Calculated properties

| Crystal | Space group | Case | experimental value | Theory | Result |
|---|---|---|---|---|---|
| trigonal ZrSrTeO6 | P312 | - | - | HSE06 hybrid DFT | calculated smallest direct gap 4.625 eV |
| triclinic TaAg2AsO6 | P-1 | in the Ag2VAsO6 lattice | - | HISS | calculated smallest direct gap 4.177 eV |
| orthorhombic ordered RbKSe0.5S0.5 | Pmn21 | -0.5% biaxial strain parallel to (010) | - | TASK | calculated smallest direct gap 4.930 eV |
| tetragonal MgKSb | P4/nmm | - | - | HSE06 hybrid DFT | calculated smallest direct gap 1.863 eV |
| monoclinic BiLa3S3 | C2/m | - | - | HISS | calculated smallest direct gap 1.702 eV; hole mass (harmonic mean over directions) 0.344 m_e |
| tetragonal Cu2Sc2Sr3O5Te2 | I4/mmm | - | - | r2SCAN meta-GGA | calculated smallest direct gap 2.155 eV |
| chalcopyrite MgSiAs2 | I-42d | -3% biaxial strain parallel to (001) | unstrained MgSiAs2 (I-42d): band gap 1.83 eV | B3PW91 | calculated smallest direct gap 2.586 eV; energy relative to the unstrained cell 11.20 meV/atom; mean in-plane stress, positive in tension -2.601 GPa |
| rhombohedral ordered InSe0.5S0.5 | R3m | - | - | DD-RSH-CAM | calculated smallest direct gap 1.546 eV |
| orthorhombic MoBiN3 | Cmcm | -3% biaxial strain parallel to (001) | - | HISS | calculated smallest direct gap 2.326 eV; energy relative to the unstrained cell 20.20 meV/atom; mean in-plane stress, positive in tension -8.335 GPa |
| trigonal ScRbSe2 | P-3m1 | - | - | HSE06 hybrid DFT | calculated smallest direct gap 2.696 eV |
| monoclinic AgTl4Br3I2 | C2/m | in the Tl4InBr3I2 lattice | - | DD-RSH-CAM+SOC | calculated smallest direct gap 3.705 eV |
| tetragonal Zn2MgSe3 | I-4m2 | -1% biaxial strain parallel to (001) | - | RS-DDH | calculated smallest direct gap 2.853 eV |
| MgZnTe2 | Pmc21 | -2.4% biaxial strain in the (100) plane | - | OFR2 | calculated smallest direct gap 1.808 eV |
| cubic BiK3Te4 | I-43m | in the K3SbTe4 lattice | - | r2SCAN0 | calculated smallest direct gap 1.014 eV |
| tetragonal GaCuCl4 | I-4 | - | - | HSEsol | calculated smallest direct gap 4.001 eV |
| monoclinic AgCu3Ba2O4 | C2/m | -2% uniaxial deformation along [010] | - | DD-RSH-CAM+SOC | calculated smallest direct gap 3.741 eV |